Simulation summary

| formula | space group | system | theory | result | observed |
|---|---|---|---|---|---|
| half-Heusler SnPtTi | F-43m | - | PET-OMat (a learned potential that was trained on PBE), at its own relaxed structure and not DFT's | average volume per atom 20.2 A^3/atom | volume = 19.48 Å³/atom (diffraction) |
| heazlewoodite (trinickel disulfide) | - | - | RPBE | a-axis length 5.778 Å; unit-cell edge length c 7.216 Å | a = 5.746, c = 7.134 Å (heazelwoodite, rhombohedral) |
| full-Heusler InTiNi2 | - | - | rev-vdW-DF2 | formation energy from the elements -0.37 eV per atom | formation enthalpy = -114 kJ/mol (by high-temperature direct reaction calorimetry) |
| ureyite (CrNaSi2O6) | - | - | PBE+D3 | calculated minimum direct band gap 2.19 eV | - |
| Sn2Na3ClF6 | R-3c | - | B3LYP | formation energy from the elements -2.57 eV per atom | - |
| orthorhombic strontium plumbate | - | at the r²SCAN equilibrium geometry | DD-RSH-CAM with spin-orbit coupling | calculated electronic band gap 1.77 eV | band gap = 1.76 eV (optical) |
| chromium(III) oxide (Cr2O3) | R-3c | - | PBE0 | formation energy from the elements -2.36 eV per atom | formation enthalpy = -1134.7 kJ/mol, or -2.3521 eV/atom (eskolaite, 298 K) |
| dinickel boride (Ni2B) | I4/mcm | - | rVV10 | a-axis length 4.995 Å; unit-cell edge length c 4.285 Å | a = 4.99, c = 4.245 Å (CuAl2 type (C16), X-ray diffraction) |